Calculated properties

Q: What does WC give for GeSc2Se2Te2 (space group I-4m2) (-3.6% biaxial strain in the (001) plane, other dimensions held)?
A: The energy relative to the unstrained cell is 39.02 meV/atom and the mean in-plane stress, positive in tension is -7.412 GPa.

Task: estimate the PBEsol result for AuCu5Sn6 (space group P-3m1).
Answer: density of states within about 0.4 eV of the Fermi level 0.321 states/eV per atom

Task: estimate the r2SCAN result for manganese gallium nitride (space group Pm-3m) (+1.6% biaxial strain in the (001) plane, other dimensions held).
Answer: computed band gap 0.00 eV

Q: What does GFN1-xTB (tight binding) give for Al3PAs2 (space group P3m1)?
A: The lowest optical phonon at the zone centre (negative if imaginary) is 45.47 cm⁻¹.

Q: What does r²SCAN+D3(BJ) give for Mo3ReS4Se4 (space group Pm) (+1.2% biaxial strain in the (001) plane)?
A: The longest distance from Mo to its first shell of neighbours is 2.575 Å and the strain normal to the (001) plane is -0.689 %.

Task: estimate the r2SCAN result for NiAs-type SnCu (+0.5% uniaxial strain along [0001]) (remark: without LO-TO splitting).
Answer: highest zone-center phonon 226 cm-1

Q: What does PBE give for Mo2FeB2 (space group P4/mbm)?
A: The computed band gap is 0.00 eV.

Q: What does PBEsol give for cubic BaTiO3 (space group Pm-3m)?
A: The volume is 12.5 Å³/atom.
Experimentally, it has a volume of 13.14 Å³/atom (298 K, diffraction).

Task: estimate the PBE result for a freestanding sheet of Sn2VSe6 (+3% biaxial strain in its plane).
Answer: computed band gap 0.00 eV

Q: What does MACE-MPA-0 (machine-learned potential) give for RuCuGa4 (space group Pmmm)?
A: The lowest optical phonon at the zone centre (negative if imaginary) is 69.67 cm⁻¹.

Q: What does MACE-MPA-0 (machine-learned potential) give for TaMn4Al8 (space group I4/mmm)?
A: The bulk modulus is 110 GPa.

Task: estimate the BLYP result for ScY2InO6 (space group R3) (remark: doubtful: it includes the strain energy of another functional's geometry).
Answer: formation energy -3.15 eV/atom